Computed values

| crystal | symmetry | system | lab value | theory | remark | result |
|---|---|---|---|---|---|---|
| TaMoW$_{2}$ | No. 123 | - | - | r²SCAN | - | density of states within about 0.2 eV of the Fermi level 0.352 states/eV per atom; shear modulus (Hill average) 124.5 GPa; Young's modulus (Hill average) 325.0 GPa; elastic constant C11 437.3 GPa; elastic constant C12 223.7 GPa; elastic constant C13 175.8 GPa |
| IrCu | No. 59 | - | - | GGA-PBEsol | without LO-TO splitting | top optical phonon 228 cm-1 |
| YSc$_{2}$AlN$_{4}$ | No. 65 | - | - | GGA-PBEsol | doubtful: the gap is so narrow that the bands may be crossed or inverted | calculated smallest direct gap 0.125 eV |
| Zr$_{3}$Hf | No. 221 | - | - | r²SCAN | without LO-TO splitting | top optical phonon 171 cm-1 |
| ZnSiN2 | R3m | +4.5% biaxial strain in the (11-20) plane | - | GGA-PBE | - | calculated band gap 0.3 eV |
| rocksalt CaSe | - | pressurized to 2 GPa | CaSe (Fm-3m) at ambient pressure: highest zone-centre phonon 168 cm⁻¹ (single crystal, infrared reflection) | GGA-PBEsol | without LO-TO splitting | top optical phonon 196 cm-1 |
| TiWMoAl | No. 216 | - | - | GGA-PBEsol | without LO-TO splitting | top optical phonon 337 cm-1 |
| K2Te | Fm-3m | at 4.5 GPa | - | GGA-PBE | - | calculated smallest direct gap 2.949 eV |
| CaCN$_{2}$ | No. 166 | pressurized to 5 GPa | CaCN2 (R-3m) at ambient pressure: highest zone-centre phonon 2031 cm⁻¹ (powder, IR absorption) | GGA-PBEsol | without LO-TO splitting | top optical phonon 2096 cm-1 |
| LiMgAs | F-43m | at 10 GPa | - | LDA+SOC | - | hole mass (harmonic mean over directions) 0.306 m_e |
| CdZn2SSe2 | I-4m2 | - | - | GGA-PBEsol | - | bulk modulus 65 GPa |
| GaAlAs$_{2}$ | No. 156 | pressurized to 4 GPa | - | PBEsol+D3(BJ) | - | calculated band gap 1.1 eV |
| Nb$_{3}$Sb | No. 223 | uniaxially strained by -1.2% along [001] | unstrained Nb3Sb (Pm-3n): resistivity 70 μΩ cm (single crystal, 295 K, spot-welded leads) | GGA-PBEsol | - | phonon-limited resistivity at 300 K 62 μΩ cm |
| Y$_{2}$C | No. 166 | biaxially strained by +3% in the (0001) plane | - | GGA-PBEsol | - | resistivity times mean free path, ρλ (in the basal plane) 15.02 10⁻¹⁶ Ω m²; resistivity times mean free path, ρλ (along c) 40.06 10⁻¹⁶ Ω m²; energy relative to the unstrained cell 22.97 meV/atom; mean in-plane stress, positive in tension 5.138 GPa |
| ringwoodite (Mg$_{2}$SiO$_{4}$) | - | uniaxially strained by +1.6% along [001] | unstrained Mg2SiO4 (Fd-3m): volume 9.36 Å³/atom (diffraction) | rigid-ion Morse (force field) | - | volume 10 Å³/atom |
| hcp Re | - | biaxially strained by +2.4% in the (0001) plane | - | GGA-PBEsol | - | strain normal to the (0001) plane -1.657 % |
| wurtzite AlP | No. 186 | - | - | GGA-PBE | - | volume 21 Å³/atom |
| RuIr | No. 123 | - | - | r²SCAN | - | resistivity from phonons at 300 K (in the basal plane) 6.571 μΩ cm; resistivity from phonons at 300 K (along c) 6.519 μΩ cm; electron-phonon coupling constant λ 0.542; electrons' mean free path at 300 K 6.636 nm |
| B2 TaMo | - | - | - | r²SCAN | - | volume 17 Å³/atom |
| CuAg$_{3}$Br$_{4}$ | No. 221 | - | - | BLYP | - | calculated band gap 0.4 eV |
| Pd | No. 225 | biaxially strained by -2% in the (001) plane | unstrained Pd (Fm-3m): volume 14.75 Å³/atom (diffraction) | MEAM (force field) | - | volume 15 Å³/atom |
| CsAu3Te2 | P-3m1 | - | - | r²SCAN | - | energy of formation -0.5 eV/atom |
| CaC$_{2}$ | No. 139 | pressurized to 15 GPa | CaC2 (P-1) at ambient pressure: volume 16.32 Å³/atom (diffraction) | GGA-PBE | - | volume 13 Å³/atom |
| AlBN$_{2}$ | No. 156 | - | - | PBE+D4 | - | volume 8 Å³/atom |